Calculated properties

rock salt ZnO / rigid-ion Morse (force field) / aggregate compressional wave velocity VP: 6.784 km/s / transverse elastic wave velocity in the polycrystal: 3.912 km/s / Debye temperature ΘD from the average sound velocity: 620.4 K; vs experiment: ZnO (P63mc): longitudinal speed of sound = 5.96 km/s (Voigt-Reuss-Hill average of measured elastic constants), transverse speed of sound = 3 km/s; ZnO (wurtzite, P63mc): Debye temperature = 416 K (extrapolated to 0 K)
Ge1 P2 Sb2 Si1 Zn2 (P1, triclinic), SL with (m, n) = (1, 1) / MACE-MPA-0 (machine-learned potential) / volume: 23.8 Å3/atom
Al10 Mo1 W1 (P312, trigonal), SL with (m, n) = (1, 1) / BLYP / volume: 16.0 Å3/atom
Si2 Ta1 (I4/mmm, tetragonal) / r2SCAN / volume: 14.5 Å3/atom; vs experiment: Si2 Ta1 (P6422): volume = 14.47 Å³/atom (diffraction)
NbRu2Al (P4/mmm) / PET-OMat-S (machine-learned potential) / Voigt–Reuss–Hill shear modulus: 109.0 GPa / Hill Young's modulus EH: 280.7 GPa / single-crystal elastic constant C11: 350.4 GPa / single-crystal elastic constant C12: 159.4 GPa / single-crystal elastic constant C13: 153.9 GPa / single-crystal elastic constant C33: 352.4 GPa
Mn1 O4 W1 (P2/c, monoclinic) / PBEsol+DMFT (remark: not the ground state) / theoretical band gap: 2.88 eV
AlB2-type WB₂ / LDA / theoretical band gap: 0.00 eV; vs experiment: WB2 (P63/mmc): band gap = 0 eV (metallic, no gap)
Br1 F1 Rb1 (I4/mmm, tetragonal) / TM (remark: doubtful: it includes the strain energy of another functional's geometry) / enthalpy of formation: -1.95 eV/atom
Cd4MgHgSe4Te2 (Pmn21), 2 + 2 superlattice / PBEsol+D3 / directional harmonic mean hole mass ⟨1/mh*⟩⁻¹: 0.168 mₑ
In1 P1 (P4₂/mnm, tetragonal) / HSE06 / theoretical band gap: 1.51 eV; vs experiment: In1 P1 (phase not stated): band gap = 1.35 eV (direct, unstrained)
Cd2 Ni2 Pt2 Ti1 Zr1 (P4̄m2, tetragonal), SL with (m, n) = (1, 1) / LDA (remark: doubtful: it includes the strain energy of another functional's geometry) / enthalpy of formation: -0.48 eV/atom
Au1 In1 Pt2 (I4/mmm, tetragonal) / LDA (remark: doubtful: it includes the strain energy of another functional's geometry) / enthalpy of formation: -0.29 eV/atom
Al2 Sn3 Sr2 (C2/m, monoclinic) / PBEsol / enthalpy of formation: -0.39 eV/atom
Co2 Ta1 (Cmmm, orthorhombic) / PBEsol / enthalpy of formation: -0.27 eV/atom
cubic antiperovskite Ca₃GeO / SOGGA / theoretical band gap: 0.00 eV; vs experiment: Ca3GeO (Imma): band gap = 0.8 eV (powder, diffuse reflectance)
BiSeCl (P63mc) / optPBE-vdW / enthalpy of formation: -0.77 eV/atom
Fe2 Ni1 Pt3 (P4/mmm, tetragonal) / PBEsol / net magnetic moment μ: 1.22 μB per atom
Cd1 Cs1 Mg1 Rb1 Sb2 (Pm, monoclinic), SL with (m, n) = (2, 2) / PBEsol / volume: 34.4 Å3/atom
Cu1 Ni3 (Imm2, orthorhombic) / r2SCAN / theoretical band gap: 0.00 eV
Ge1 Po1 Te1 (P2₁/m, monoclinic) / OFR2 / density of electronic states g(E) within roughly 0.4 eV on either side of the Fermi level: 0.449 states/eV per atom
MnCrB2 (I-4m2), 1 + 1 superlattice / HSE06 / density of electronic states g(E) within roughly 0.4 eV on either side of the Fermi level: 0.271 states/eV per atom / spin polarisation in the vicinity of the Fermi level: -3.23 % / largest local spin magnetic moment μ_spin: 2.693 μ_B
Cd1 Hg1 Mg4 S2 Se1 Te3 (Cm, monoclinic), SL with (m, n) = (1, 1) / GLLB-SC / directional harmonic mean hole mass ⟨1/mh*⟩⁻¹: 0.342 mₑ
Cs1 Cu3 K1 P2 Rb1 (R3̄m, rhombohedral), SL with (m, n) = (2, 2) / HSE06 / volume: 26.8 Å3/atom
cubic perovskite YAlO₃ / HSE06 / directional harmonic mean hole mass ⟨1/mh*⟩⁻¹: 0.732 mₑ / median optical transition energy E_med: 11.11 eV
Au1 Cu1 Ga1 Ge1 La1 (P4̄m2, tetragonal), SL with (m, n) = (2, 2) / r2SCAN / density of electronic states g(E) within roughly 0.4 eV on either side of the Fermi level: 0.380 states/eV per atom
α-Ti (P63/mmc) / PBEsol / volume: 16.6 Å3/atom; vs experiment: volume = 17.66 Å³/atom (diffraction)
Ag2 Ba1 Ga1 (R3̄m, rhombohedral) / PBEsol / enthalpy of formation: -0.26 eV/atom
Cr1 N1 V1 (P3̄1m, trigonal), SL with (m, n) = (2, 2) / PET-OMat-S (machine-learned potential) / Voigt–Reuss–Hill shear modulus: 122.4 GPa / Hill Young's modulus EH: 316.8 GPa / single-crystal elastic constant C11: 401.1 GPa / single-crystal elastic constant C12: 168.4 GPa / single-crystal elastic constant C13: 194.8 GPa / single-crystal elastic constant C33: 391.5 GPa
Al1 Te1 (P6₃/mmc, hexagonal) / LDA / theoretical band gap: 0.00 eV
B1 C1 Ga2 Hf4 (R3m, rhombohedral), SL with (m, n) = (1, 1) / r2SCAN / ρ: 10.78 g cm⁻³ / average nearest-neighbor distance: 2.460 Å / a-axis lattice constant: 3.312 Å / cell length c: 42.60 Å / avg. distance from C to its 6 NNs: 2.280 Å / avg. distance from B to its 6 NNs: 2.314 Å
Ga1 La1 Te2 (Pmn2₁, orthorhombic) / TPSS / enthalpy of formation: -1.15 eV/atom
Ga1 Pd2 Sr1 (Pmmn, orthorhombic) / r2SCAN / enthalpy of formation: -0.75 eV/atom